DFT results

tetragonal BaCoPtP2 [#119]
functional: r2SCAN
ΔHf: -0.86 eV/atom

tetragonal HfPd2Ni [#139]
functional: PBEsol
cell volume per atom: 14.7 A^3/atom

rhombohedral Mg2LaTaO6 [#148]
functional: SevenNet-l3i5+D3(BJ) (machine-learned potential)
cell volume per atom: 12.9 A^3/atom

tetragonal AlNbO4 [#109]
functional: HSE06
theoretical min. direct gap: 3.758 eV

tetragonal BaHfRuAs2 [#119]
functional: SCAN
remark: doubtful: it includes the strain energy of another functional's geometry
ΔHf: -0.95 eV/atom

trigonal LaSn2 [#164], on the lattice of SrSn2
functional: HSE06
theoretical Eg: 0.00 eV

periclase (MgO), +2.4% biaxial strain in the (110) plane
functional: LDA
cell volume per atom: 9.4 A^3/atom
measured: unstrained MgO (Fm-3m): volume = 9.35 Å³/atom (300 K, diffraction)

cubic Mg2SiSe4 [#227]
functional: PBEsol
longitudinal sound velocity vl (polycrystalline): 4.929 km s⁻¹
polycrystalline transverse sound velocity: 2.616 km s⁻¹
elastic Debye temperature θD: 310.8 K